When Al3As2Sb (space group P3m1) (+0.5% biaxial strain in the (0001) plane) is calculated with GGA-PBEsol (remark: without LO-TO splitting), the ω_max(Γ) is 370 cm^-1. When B6O (space group R-3m) is calculated with GGA-PBEsol (remark: without LO-TO splitting), the ω_max(Γ) is 1149 cm^-1. We ran PET-OMat-S (machine-learned potential) on LiCaPb (space group P-6m2) (remark: without LO-TO splitting) and found that its ω_max(Γ) is 321 cm^-1. When Cs2AuAsI6 (space group P4/mmm) is calculated with MACE-MPA-0 (machine-learned potential) (remark: without LO-TO splitting), the ω_max(Γ) is 117 cm^-1. We ran SevenNet-l3i5 (machine-learned potential) on AuHgSn8 intermetallic (space group C222) (remark: without LO-TO splitting) and found that its ω_max(Γ) is 126 cm^-1. We ran GGA-PBE on hexagonal CdTe (space group P63mc) (remark: without LO-TO splitting) and found that its ω_max(Γ) is 139 cm^-1. As measured, CdTe (F-43m) has a highest zone-centre phonon of 141 cm⁻¹ (Raman scattering). When wurtzite GaN is calculated with DFT-LDA (remark: without LO-TO splitting), the ω_max(Γ) is 699 cm^-1. When it is measured, the highest zone-centre phonon is 692 cm⁻¹ (300 K, inelastic x-ray scattering). We ran SevenNet-l3i5 (machine-learned potential) on CdHg3Zn2Se6 (space group P3m1) (remark: without LO-TO splitting) and found that its ω_max(Γ) is 190 cm^-1. When Au2PbSb2 (space group Cmcm) is calculated with PET-MAD-S 1.6 (machine-learned potential) (remark: without LO-TO splitting), the ω_max(Γ) is 217 cm^-1. We ran PET-OMat-S+D3(BJ) (machine-learned potential) on cinnabar HgTe ((0001) plane strained biaxially by +1%) (remark: without LO-TO splitting) and found that its ω_max(Γ) is 167 cm^-1. In experiments on HgTe (zinc blende, F-43m), the highest zone-centre phonon is 116 cm⁻¹ (film, 1.5 K, resonant Raman scattering). When Sb2S3 (space group C2/m) ((001) plane strained biaxially by +1.5%) is calculated with r2SCAN+D3(BJ) (remark: without LO-TO splitting), the ω_max(Γ) is 340 cm^-1. We ran PET-OMAD-S (machine-learned potential) on Zn2AsBr (space group R3m) (remark: without LO-TO splitting) and found that its ω_max(Γ) is 273 cm^-1. We ran PET-OMat-S (machine-learned potential) on purple plague (AuAl2) (uniaxially strained by -0.75% along [001]) (remark: without LO-TO splitting) and found that its ω_max(Γ) is 238 cm^-1. We ran MACE-MPA-0 (machine-learned potential) on Cu6S4SeTe (space group P3m1) (remark: without LO-TO splitting) and found that its ω_max(Γ) is 304 cm^-1. When a sheet of CoBrCl (+1.5% biaxial strain in its plane) is calculated with GGA-PBEsol (remark: without LO-TO splitting), the ω_max(Γ) is 240 cm^-1. When R8 Si (space group R-3) (uniaxially strained by -0.5% along [0001]) is calculated with Stillinger-Weber (force field) (remark: without LO-TO splitting), the ω_max(Γ) is 538 cm^-1. In the lab, unstrained Si (Fd-3m) shows a highest zone-centre phonon of 523 cm⁻¹ (298 K, Raman scattering). When LiBiO3 (space group R-3c) is calculated with SevenNet-l3i5 (machine-learned potential) (remark: without LO-TO splitting), the ω_max(Γ) is 603 cm^-1. We ran SevenNet-0 (machine-learned potential) on Mo6Al7 intermetallic (space group R-3m) (remark: without LO-TO splitting) and found that its ω_max(Γ) is 493 cm^-1. When an atomically thin sheet of tungsten telluride WTe2 is calculated with PET-MAD-S 1.6+D3(BJ) (machine-learned potential) (remark: without LO-TO splitting), the ω_max(Γ) is 239 cm^-1. We ran MACE-MPA-0 (machine-learned potential) on NiLi intermetallic (space group Pm-3m) (remark: without LO-TO splitting) and found that its ω_max(Γ) is 411 cm^-1. We ran GGA-PBE on rock-salt ZrN (space group Fm-3m) (remark: without LO-TO splitting) and found that its ω_max(Γ) is 477 cm^-1. When the niobium molybdenum chromium nitride NbMoCr2N2 (space group P4mm) is calculated with PET-OMat-S (machine-learned potential) (remark: without LO-TO splitting), the ω_max(Γ) is 571 cm^-1. When a sheet of BiSbSe2Te (+0.75% biaxial strain in its plane) is calculated with DFT-LDA (remark: without LO-TO splitting), the ω_max(Γ) is 188 cm^-1. When In5P3As2 (space group Imm2) is calculated with GFN1-xTB (tight binding) (remark: without LO-TO splitting), the ω_max(Γ) is 345 cm^-1. When Mg2AuCu3 intermetallic (space group R-3m) is calculated with SevenNet-l3i5 (machine-learned potential) (remark: without LO-TO splitting), the ω_max(Γ) is 286 cm^-1. We ran GGA-PBEsol on the indium gallium aluminum antimonide InGaAlSb3 (space group Imm2) (under biaxial strain of +2% in the (100) plane, other dimensions fixed) (remark: without LO-TO splitting) and found that its ω_max(Γ) is 304 cm^-1. When zinc-blende ZnS ((001) plane strained biaxially by -1%) is calculated with GGA-PBEsol (remark: without LO-TO splitting), the ω_max(Γ) is 288 cm^-1. As measured, unstrained ZnS (F-43m) has a highest zone-centre phonon of 278 cm⁻¹ (at 16 K, by Raman scattering). When the titanium oxide TiO2 (space group P3221) ((0001) plane strained biaxially by +1.6%) is calculated with Buckingham (force field) (remark: without LO-TO splitting), the ω_max(Γ) is 912 cm^-1. In experiments on unstrained TiO2 (P42/mnm), the highest zone-centre phonon is 828 cm⁻¹ (300 K, polarised Raman). We ran MACE-MPA-0 (machine-learned potential) on the titanium nickel silicide TiNiSi2 (space group P4/mmm) (remark: without LO-TO splitting) and found that its ω_max(Γ) is 339 cm^-1. We ran PET-OMat-S (machine-learned potential) on the hafnium nickel silicide HfNiSi (space group F-43m) (under biaxial strain of -2.25% in the (001) plane, other dimensions fixed) (remark: without LO-TO splitting) and found that its ω_max(Γ) is 340 cm^-1. We ran GGA-PBE on YInN2 (space group P3m1) (on the lattice of ScInN2) (remark: without LO-TO splitting) and found that its ω_max(Γ) is 593 cm^-1. When the titanium sulfide TiS2 (space group P-3m1) (under biaxial strain of +3% in the (0001) plane, other dimensions fixed) is calculated with DFT-LDA (remark: without LO-TO splitting), the ω_max(Γ) is 361 cm^-1.